Computed values

TaTiBa2O6 (P4/mmm) was studied in MACE-MPA-0 (machine-learned potential), where its bulk modulus K equals 148 GPa.
Within PET-OMAD-S (machine-learned potential), In2Ga2PSb3 (P3m1) is found to have a bulk modulus K of 49 GPa.
Within GFN1-xTB (tight binding), B2NP (P3m1) is found to have a bulk modulus K of 218 GPa.
Cs6ZnSnSe6 (Cm) was studied in PET-OMat-S+D3(BJ) (machine-learned potential), where its bulk modulus K equals 15 GPa.
Within DFT (PBEsol), WN (P63/mmc) is found to have a bulk modulus K of 393 GPa. As measured, WN (P-6m2) has a bulk modulus of 342 GPa (powder, hydrostatic volume compression).
Within PET-OMat-S (machine-learned potential), CoWGe (P-62m) is found to have a bulk modulus K of 227 GPa.
Within PBE+D3(BJ), Ti2N2ClBr (Pmm2) is found to have a bulk modulus K of 47 GPa.
Within PET-OMat-S (machine-learned potential), Nb4TaN5 (R-3m) is found to have a bulk modulus K of 274 GPa.